DFT results

Gd2Zr2O7 in C2/m by PBEsol → magnetic moment 1.27 μB/atom
bismuth iron oxide in P4mm, ε_[100] = +1.5%, uniaxial by rev-vdW-DF2 → magnetic moment 0.00 μB/atom [measured: BiFeO3 (perovskite): saturation moment per atom = 0.01 μB (in a saturating field, 5 K, weak ferromagnetism of canted antiferromagnet, epitaxial film, SQUID magnetometry)]
CrPt6P in P4/mmm by PBEsol → magnetic moment 0.48 μB/atom
FeCoPt2 in P4/mmm by PBEsol → magnetic moment 1.37 μB/atom
RbCuCoTe2 in I-4m2 by WC → magnetic moment 0.48 μB/atom
CoO in P63mc by AM05 (remark: not the ground state) → magnetic moment 0.51 μB/atom
MnRh2TeO8 in P2/m by PBEsol → magnetic moment 0.18 μB/atom
Gd3FeIn in Pm-3m by PBEsol → magnetic moment 4.21 μB/atom
MgFeCu2N in P4/mmm by r²SCAN → magnetic moment 0.00 μB/atom
Ca2MgCo2 in Immm by LDA → magnetic moment 0.26 μB/atom
Mn3Ni in I4/mmm, under an applied pressure of 2 GPa by PBEsol (remark: doubtful) → magnetic moment 0.32 μB/atom
TiGaF6 in R-3 by PBEsol → magnetic moment 0.12 μB/atom
Ag2MoBr6 in R-3 by r2SCAN+rVV10 → magnetic moment 0.22 μB/atom
ZnMn2TiO6 in R3 by rMS-RPBEl → magnetic moment 0.20 μB/atom
NaLi2CrF6 in R-3, on the lattice of NaLi2MoF6 by PBEsol → magnetic moment 0.30 μB/atom
MnAuLi in I4mm, spins 120° spiral by PBEsol → magnetic moment 0.00 μB/atom
SrBaHfVO6 in F-43m by r²SCAN → magnetic moment 0.10 μB/atom
MoIr2Co in Ama2 by PBEsol → magnetic moment 0.00 μB/atom
TaMnNiRh in I-4m2, ε_[001] = +1.5%, uniaxial by PBEsol → magnetic moment 0.00 μB/atom
Co4Ni3Pd in P-6m2 by LDA → magnetic moment 1.12 μB/atom
NiPd2Fe in P4/mmm, (001) plane strained biaxially by +2%, remaining dimensions unchanged by r²SCAN → magnetic moment 1.22 μB/atom
YMnFeGe2 in I-4m2, (001) plane strained biaxially by +1.5%, remaining dimensions unchanged by HSE06 → magnetic moment 1.20 μB/atom
SnFe3 in Pm-3m by PBEsol+SOC → magnetic moment 1.62 μB/atom [measured: SnFe3 (P63/mmc): saturation moment per atom = 1.7 μB (single crystal, 2 K, SQUID magnetometry)]
manganese disulphide in R-3m by r2SCAN+rVV10 → magnetic moment 1.00 μB/atom